Q: What does DFT-PBE give for monoclinic Ga2S3?
A: The density is 3.427 g/cm³, the mean distance to the nearest neighbour is 2.290 Å, the lattice constant a is 6.510 Å, the lattice constant b is 11.46 Å, the lattice constant c is 6.463 Å and the β of the conventional cell is 108.6 °.
Experimentally, Ga2S3 (Cc) has a density of 3.7 g/cm³ and a = 11.117 Å (monoclinic ordered metal-deficient zinc blende, Cc setting, powder XRD, on the paper's own axes).

Task: estimate the DFT-PBE result for AuAlAsBr(010) surface in Cc (9.1 Å film).
Answer: electron affinity 3.6 eV

Task: estimate the rev-vdW-DF2 result for GeSb2Se2Te2 in R3m.
Answer: volume 28 Å³ per atom

Task: estimate the HSEsol result for K2Li2HfTiN4 in I-42m.
Answer: calculated band gap 2.9 eV

Q: What does DFT-r2SCAN give for a neutral W vacancy (VW) in WIrO4 in I41md (24-atom cell)?
A: The density of states within about 0.4 eV of the Fermi level is 0.341 states/eV per atom.

Task: estimate the DFT-PBE result for SnSiO4(110) surface in I41/amd (7.0 Å film).
Answer: surface energy 1.0 J/m²

Q: What does DFT-PBEsol give for CoNiCu in P3m1?
A: The bulk modulus is 209 GPa.

Q: What does DFT (LDA) give for a sheet of Bi2S3 in R-3m (2 layers)?
A: The ionization potential is 6.3 eV.